At the DFT-r2SCAN level, MgFeGaO4 [Imma] shows a volume of 10.6 Å³ per atom.
According to band alignment in G0W0 (on r2SCAN's bands), the (001) surface of tetragonal SrSnO3 [I4/mcm] (remark: from the mean of two faces 1.5 eV apart; about 1.7 eV more on a face of like energy; the crystal distorts in a learned potential) has an ionisation energy by G0W0 at the most stable face of 6.59 eV and an electron affinity by G0W0 of 2.41 eV. Measurements on SrSnO3 (Pnma) find an ionisation energy of 7.923 eV (film, 11 nm, in situ UPS).
According to r2SCAN+rVV10, tetragonal Cu₂MgSiTe₄ [I4̄2m] has a density of 5.23 g/cm³, an energy above competing phases of 25 meV/atom and a cohesive energy of 3.43 eV/atom.
At the r2SCAN+rVV10 level, triclinic KSb₂Se₄ [P1̄] shows a net moment of 0.00 μB per atom.